Computed values

SmAu₂Ge₂ (space group P4/nmm, #129) by the Hubbard-I limit (on PBEsol, with multiplets scaled to measurement) -> unoccupied 4f level position (EF = 0) 0.49 eV, Hubbard-I lanthanide valency 3
ThFe2Co3 (space group P6/mmm) by DFT-r2SCAN -> magnetic moment per atom 1.53 μB per atom
Ni₃O₂(BO₃) (space group P2/m, #10) by DFT-r2SCAN -> formation energy -1.58 eV/atom
ThSnOSe₂ (space group P4/nmm, #129) by r2SCAN+rVV10 -> formation energy -2.09 eV/atom
Fe₂O₃ (space group Cmc2₁, #36) by r2SCAN+U -> density 3.34 g cm⁻³, formation energy ΔEcp relative to the most competing phases 145 meV atom⁻¹; vs expt.: Fe2O3 (trigonal, R-3c): density 5240 kg/m³ (293 K)
LuScB₈ (space group Pmc2₁, #26) by DFT-r2SCAN -> magnetic moment per atom 0.00 μB per atom
CuMg₃Ni₂O₆ (space group C2/m, #12) by r2SCAN+U -> volume per atom 9.3 A^3/atom
ThCr2Si2-type BaPd₂As₂ by BEEF-vdW -> density 7.54 g cm⁻³, density of states at the Fermi level 0.46 per eV per atom
RbNiCl3 (space group Pm-3m) by r2SCAN+U+rVV10 -> density 3.68 g cm⁻³
SrCa₂Tl (space group I4̄, #82) by DFT-PBE -> magnetic moment per atom 0.00 μB per atom
ZrMo2Be2 (space group P4/mbm) by DFT-r2SCAN -> shear modulus G 110 GPa, modulus of elasticity in tension 272 GPa
LuPaIr₂ (space group Amm2, #38) by DFT-r2SCAN -> volume per atom 20.4 A^3/atom
BaCrF4 (space group R-3), transition: Curie by r2SCAN+U fit to orders -> Weiss constant from a fit to ordered spin states 84 K, magnon band width W_mag (fit to spin configurations) 21 meV, spin-wave stiffness D from energy mapping 34 meV Å²
AuCd (space group P-31m) by DFT-r2SCAN -> formation energy -0.18 eV/atom; vs expt.: AuCd (phase not stated): formation enthalpy -9.28 kcal/mol, or -0.201 eV/atom (298.15 K)
As₄O₄Cl₁₂ (space group P1̄, #2) by r2SCAN+D4 -> formation energy ΔEcp relative to the most competing phases 10 meV atom⁻¹
Li2Cr2Si2O11 (space group P1) by DFT-r2SCAN -> volume per atom 14.0 A^3/atom